Computed values

Crystal & Space group & Case & Functional & Remark & Result & measured \\
\hline
orthorhombic aluminium antimonide & No. 63 & ε_[010] = +3%, uniaxial & GGA-PBEsol & - & cell volume per atom 23.3 A^3/atom & unstrained AlSb (F-43m): volume 28.86 Å³/atom (diffraction) \\
orthorhombic MgSnO2 & No. 38 & - & SCAN & doubtful: it includes the strain energy of another functional's geometry & formation enthalpy -1.86 eV/atom & - \\
tetragonal Na2SrV4O12 & No. 125 & ε_[110] = -3%, uniaxial & GGA-PBE & - & calculated minimum direct band gap 2.968 eV & - \\
tetragonal ordered HfSn0.5Si0.5O4 & No. 119 & +2% (001) biaxial strain & MACE-MPA-0 (machine-learned potential) & - & ΔE vs. the undeformed cell 9.485 meV per atom; average in-plane stress (tensile positive) 5.945 GPa & - \\
tetragonal Ca3ZrHf2O9 & No. 123 & - & r²SCAN & doubtful & hole conductivity effective mass (directional harmonic mean) 1.321 m₀ & - \\
Ag2CoSn & Fm-3m & - & MACE-MPA-0 (machine-learned potential) & without LO-TO splitting & maximum zone-center phonon frequency (no LO-TO splitting) 158 cm⁻¹ & - \\
tetragonal ordered NiGa0.5Al0.5 & No. 123 & -2% (110) biaxial strain & GGA-PBE & - & relative change in the (110) interplanar spacing 3.158 % & - \\
tetragonal SrAl2ZrO6 & No. 123 & - & MACE-MPA-0 (machine-learned potential) & - & polycrystalline shear modulus in the Voigt-Reuss-Hill approximation 124.4 GPa; E_VRH 303.9 GPa; elastic constant C11 319.3 GPa; elastic constant C12 131.2 GPa; elastic constant C13 97.28 GPa; elastic constant C33 346.9 GPa & - \\
orthorhombic LaScO3 & Pnma & +1.2% biaxial strain in the (001) plane & MACE-MPA-0 (machine-learned potential) & - & cell volume per atom 13.7 A^3/atom & unstrained LaScO3 (Pnma): volume 13.31 Å³/atom (diffraction) \\
RhAl2 & Fm-3m & - & MACE-MPA-0 (machine-learned potential) & without LO-TO splitting & maximum zone-center phonon frequency (no LO-TO splitting) 298 cm⁻¹ & - \\
HfTe2 & - & sheet, +3% biaxial strain in its plane & SCAN & - & frequency of the lowest Γ-point optical mode (negative values denote imaginary frequencies) 80.48 cm⁻¹ & - \\
Sr2ZrTiO6 & Fm-3m & on the lattice of Ba2ZrTiO6 & GGA-PBEsol & - & frequency of the lowest Γ-point optical mode (negative values denote imaginary frequencies) -123.9 cm⁻¹ & - \\
tetragonal GeBiInTe4 & No. 119 & - & LDA & doubtful: it includes the strain energy of another functional's geometry & formation enthalpy -0.03 eV/atom & - \\
monoclinic ordered Ga0.5In0.5As0.25Sb0.75 & No. 6 & -2% (100) biaxial strain & r²SCAN & - & cell volume per atom 29.5 A^3/atom & - \\
SnFeH2 & Cmmm & - & GGA-PBE & - & density of states within about 0.2 eV of the Fermi energy 0.652 states/eV per atom; DOS spin polarization near EF -54.36 %; maximum local spin moment 2.091 μ_B & - \\
cubic cesium hexaiodohafnate & No. 225 & - & GGA-PBEsol & - & Poisson's ratio (Voigt–Reuss–Hill average) 0.266; longitudinal sound speed in the polycrystalline material 1.903 km s⁻¹; speed of sound (shear waves, polycrystal) 1.074 km s⁻¹; Debye temperature ΘD from the average sound velocity 102.0 K & - \\
Ge2SSe & R-3m & - & PET-OMat-S (machine-learned potential) & - & elastic constant C44 50.78 GPa; Poisson's ratio (Voigt–Reuss–Hill average) 0.254; longitudinal sound speed in the polycrystalline material 4.549 km s⁻¹; speed of sound (shear waves, polycrystal) 2.614 km s⁻¹; Debye temperature ΘD from the average sound velocity 311.2 K & - \\
WTeSe6 & R-3 & - & r²SCAN & - & density of states within about 0.2 eV of the Fermi energy 0.561 states/eV per atom & - \\
GeSi9 & I-4 & -1.6% biaxial strain in the (001) plane & GGA-PBEsol & - & cell volume per atom 19.9 A^3/atom & - \\
trigonal ordered In0.75Ga0.25Te & No. 156 & -1% (0001) biaxial strain & PBE+D3(BJ) & - & calculated band-gap energy 0.29 eV & - \\
orthorhombic Pb2HfSnO6 & No. 25 & - & r²SCAN & - & d_max from Hf to its first coordination shell 2.127 Å & - \\
cubic dicopper sulfide & No. 224 & +1.5% (001) biaxial strain & B3PW91 & - & calculated band-gap energy 2.55 eV & unstrained Cu2S (chalcocite, orthorhombic): band gap 1.2 eV (direct) \\
BiO2 & P42/mnm & at 2 GPa & LDA & - & cell volume per atom 14.9 A^3/atom & BiO2 (P21/m) at ambient pressure: volume 23.80 Å³/atom (298 K, diffraction) \\
trigonal Al3P2As & No. 156 & - & GGA-PBE & - & total (electronic + ionic) dielectric constant 10.8 & - \\
orthorhombic trisilver arsenide & No. 25 & ε_biax = +2% in the (001) plane, all other strains zero & SCAN & - & density of states within about 0.2 eV of the Fermi energy 0.304 states/eV per atom; Fermi velocity averaged over the Fermi surface 7.425 10⁵ m/s & - \\
orthorhombic ordered GaP0.4As0.6 & No. 44 & - & r²SCAN & - & hole conductivity effective mass (directional harmonic mean) 0.194 m₀ & - \\
orthorhombic hafnium germanate & No. 31 & +0.8% (001) biaxial strain & PET-MAD-S 1.6 (machine-learned potential) & - & cell volume per atom 17.8 A^3/atom & unstrained HfGeO4 (I41/a): volume 10.34 Å³/atom (diffraction) \\
cubic K2WAgCl6 & No. 225 & - & GGA-PBEsol & - & calculated band-gap energy 0.00 eV & - \\
Ge2SeTe & Pmn21 & +3.38% shear strain between [001] and [010] & LDA & - & electron effective mass m* 0.31 m₀ & - \\
SiPS3 & - & sheet & SCAN & - & IP 5.67 eV & - \\
hexagonal ordered InSe0.5S0.5 & No. 187 & - & HSE06@PBE & - & calculated band-gap energy 1.20 eV & - \\
AlN & F-43m & - & HSE06 & - & calculated band-gap energy 4.59 eV & band gap 5.34 eV (zincblende) \\